{"compound": "rubidium platinum selenide Rb₂PtSe₂", "space_group": "Immm, No. 71", "system": "+2.4% biaxial strain parallel to (100)", "method": "PBEsol", "V/N [Å³ per atom]": 30}
{"compound": "cubic boron nitride", "system": "-0.5% biaxial strain parallel to (111)", "method": "r²SCAN", "remark": "without LO-TO splitting", "maximum zone-center phonon frequency (no LO-TO splitting) [cm-1]": 1058, "observed": "unstrained BN (zinc blende, F-43m): highest zone-centre phonon = 1055 cm⁻¹ (UV Raman)"}
{"compound": "titanium zinc nitride Ti₃ZnN₂", "space_group": "P6₃/mmc, No. 194", "method": "r²SCAN", "electrical resistivity at 300 K [μΩ·cm]": 51}
{"compound": "N (elemental nitrogen)", "space_group": "P1̄, No. 2", "system": "at 2 GPa", "method": "HSE06+D3", "lowest zone-center optical phonon frequency (negative if imaginary) [cm-1]": 86.91}
{"compound": "AsGa₂In₂N₃", "space_group": "Cm, No. 8", "method": "PBEsol", "remark": "without LO-TO splitting", "maximum zone-center phonon frequency (no LO-TO splitting) [cm-1]": 509}
{"compound": "LaAg₂Al₂ intermetallic", "space_group": "I4/mmm, No. 139", "method": "PBEsol", "electrical resistivity at 300 K [μΩ·cm]": 21}
{"compound": "LaCd2", "space_group": "P6/mmm", "method": "PET-OMat-S (machine-learned potential)", "V/N [Å³ per atom]": 28}
{"compound": "AuNi₂Sn intermetallic", "space_group": "P4/mmm, No. 123", "method": "LDA", "ΔEf [eV/atom]": -0.1}
{"compound": "Hf₃PtS₃Se₅", "space_group": "P3m1, No. 156", "system": "+1% biaxial strain parallel to (0001)", "method": "HSE06", "calculated direct band gap [eV]": 1.649}
{"compound": "silver magnesium mercury fluoride Ag₂MgHgF₆", "space_group": "R3̄, No. 148", "method": "r2SCAN+SOC", "CBM effective mass [m_0]": 0.48}
{"compound": "Nb₃Mo₃RuRh intermetallic", "space_group": "Pmm2, No. 25", "method": "HSE06", "ΔEf [eV/atom]": -0.2}
{"compound": "OsOCl2", "space_group": "Immm", "method": "r2SCAN+rVV10", "remark": "doubtful: it includes the strain energy of another functional's geometry", "ΔEf [eV/atom]": -0.8}